r2SCAN predicts that Pd5Cu4 (I4/mmm) has an a-axis lattice constant of 8.106 Å, a c of 3.700 Å, a calculated density of 10.74 g/cm3, a ⟨dNN⟩ of 2.636 Å, a shortest Pd–neighbor distance in the first coordination shell of 2.634 Å and a largest Pd–ligand distance in the first coordination shell of 2.802 Å.

r²SCAN+D3(BJ) gives C2H4Sb4 (P2_1/c) ((010) in-plane biaxial strain of -2%) an a-axis lattice constant of 3.549 Å, a unit-cell parameter b of 16.74 Å, a c of 12.08 Å, a calculated density of 4.917 g/cm3, a ⟨dNN⟩ of 1.907 Å and a shortest C–neighbor distance in the first coordination shell of 2.133 Å.

HSE06 predicts that AgAlO2 (P63/mmc) has an a-axis lattice constant of 2.888 Å, a c of 12.22 Å, a calculated density of 6.280 g/cm3, a ⟨dNN⟩ of 1.966 Å, a shortest Al–neighbor distance in the first coordination shell of 1.921 Å and a largest Al–ligand distance in the first coordination shell of 1.921 Å. Experiment gives it a = 2.896, c = 12.219 Å (2H, single crystal, X-ray diffraction).

PBEsol predicts that L10 CoPt (P4/mmm) (uniaxial [001] strain of -0.5%) has an a-axis lattice constant of 2.660 Å, a c of 3.651 Å, a calculated density of 16.33 g/cm3, a ⟨dNN⟩ of 2.621 Å, a shortest Pt–neighbor distance in the first coordination shell of 2.621 Å and a largest Pt–ligand distance in the first coordination shell of 2.660 Å. When unstrained CoPt (P4/mmm) is measured, a = 2.691, c = 3.684 Å (diffraction). When unstrained CoPt (phase not stated) is measured, the density is 15.74 g/cm³ (annealed, partially ordered).

PBEsol predicts that MoRuCoAl9 (R3) has an a-axis lattice constant of 4.855 Å, a c of 25.38 Å, a calculated density of 4.796 g/cm3 and a ⟨dNN⟩ of 2.584 Å.

r2SCAN predicts that Hf2FeSi (Cmcm) has an a-axis lattice constant of 3.326 Å, a unit-cell parameter b of 19.07 Å, a c of 4.143 Å, a calculated density of 11.15 g/cm3, a ⟨dNN⟩ of 2.580 Å and a shortest Fe–X distance (X any atom) of 2.441 Å.

r2SCAN gives LuSc3C3 (Cc) an a-axis lattice constant of 7.306 Å, a unit-cell parameter b of 10.30 Å, a c of 6.344 Å, a calculated density of 5.885 g/cm3, a ⟨dNN⟩ of 2.251 Å and a lattice parameter β (conventional cell) of 125.1 °.

r2SCAN gives ZrNi2Si3 (I4/mmm) an a-axis lattice constant of 3.785 Å, a c of 23.34 Å, a calculated density of 5.817 g/cm3 and a ⟨dNN⟩ of 2.340 Å.

r2SCAN predicts that Ba3ZrTi2O9 (Pmm2) has an a-axis lattice constant of 4.078 Å, a unit-cell parameter b of 12.10 Å, a c of 4.159 Å, a calculated density of 6.012 g/cm3, a ⟨dNN⟩ of 2.124 Å and a shortest Zr–neighbor distance in the first coordination shell of 2.039 Å.

r2SCAN predicts that TaVPd (P4mm) has an a-axis lattice constant of 3.169 Å, a c of 9.232 Å, a calculated density of 12.12 g/cm3, a ⟨dNN⟩ of 2.664 Å, a shortest Ta–neighbor distance in the first coordination shell of 2.699 Å and a largest Ta–ligand distance in the first coordination shell of 3.220 Å.

r2SCAN gives Cd5Zn2Se3Te4 (R3m) an a-axis lattice constant of 4.417 Å, a c of 75.88 Å, a calculated density of 5.595 g/cm3 and a ⟨dNN⟩ of 2.660 Å.

r2SCAN predicts that B2 CoGa (external pressure of 20 GPa) has an a-axis lattice constant of 2.767 Å, a calculated density of 10.08 g/cm3, a ⟨dNN⟩ of 2.397 Å, a shortest Ga–neighbor distance in the first coordination shell of 2.397 Å, a largest Ga–ligand distance in the first coordination shell of 2.397 Å and a relative volume variation of -7.868 %. In the lab, CoGa (CsCl type, Pm-3m) at ambient pressure shows a = 2.88 Å.

r2SCAN gives MgCuO2 (Cmme) an a-axis lattice constant of 6.006 Å, a unit-cell parameter b of 8.242 Å, a c of 3.012 Å, a calculated density of 5.339 g/cm3 and a ⟨dNN⟩ of 2.014 Å.

r2SCAN predicts that BaCuAg2In (I4mm) has an a-axis lattice constant of 4.951 Å, a c of 9.935 Å, a calculated density of 7.246 g/cm3, a ⟨dNN⟩ of 2.812 Å, a shortest Cu–neighbor distance in the first coordination shell of 2.632 Å and a largest Cu–ligand distance in the first coordination shell of 2.668 Å.

PBEsol predicts that Sr2Fe2OSe2F2 (I4/mmm) (spins ferromagnetic) has an a-axis lattice constant of 4.028 Å, a c of 18.43 Å, a calculated density of 5.539 g/cm3 and a ⟨dNN⟩ of 2.358 Å.

PBEsol predicts that KGdTe4 (P4/nbm) has an a-axis lattice constant of 6.746 Å, a c of 8.772 Å, a calculated density of 5.879 g/cm3 and a ⟨dNN⟩ of 3.007 Å. Experiment gives KGdTe4 (P4/nbm) a = 6.843 Å.